Task: estimate the GGA-PBEsol result for PdNi3Si4 in No. 6 (-1.5% equibiaxial strain in (001)).
Answer: density of states within about 0.2 eV of the Fermi energy 0.278 states/eV per atom, elastic strain energy 5.666 meV per atom and ⟨σ∥⟩ (tension positive) -4.759 GPa

Q: What does vdW-DF-C09 give for HfO2 (hafnium dioxide) in No. 141 (at the lattice parameters of TiO2)?
A: The computed E_gap is 4.27 eV.
Experimentally, unstrained HfO2 (phase not stated) has a band gap of 5.55 eV.

Task: estimate the GGA-PBEsol result for Ge2HfTiO6 in No. 107 (remark: without LO-TO splitting).
Answer: maximum zone-center phonon frequency (no LO-TO splitting) 846 cm-1

Q: What does PET-OMAD-S (machine-learned potential) give for CoNiGe2 in No. 31 (+1% equibiaxial strain in (001))?
A: The volume per atom is 13.0 Å³ per atom.

Q: What does r²SCAN give for a two-dimensional crystal of ZrS2 (zirconium disulphide)?
A: The conduction band minimum below the vacuum level is 5.23 eV.

Task: estimate the PET-MAD-S 1.6 (machine-learned potential) result for a two-dimensional crystal of Hg6Si2O7 (uniaxial ε = -1.2% along the shortest lattice translation).
Answer: elastic strain energy 0.254 meV per atom and σ2D (uniaxial, tensile positive) -0.187 N/m

Q: What does GGA-PBEsol give for Ti2V2Si3Ge in No. 6?
A: The volume per atom is 14.1 Å³ per atom.

Task: estimate the r²SCAN result for NbCoSn in F-43m (-1.5% biaxial strain in the (001) plane).
Answer: volume per atom 17.0 Å³ per atom
As measured, unstrained NbCoSn (F-43m) has a volume of 17.57 Å³/atom (diffraction).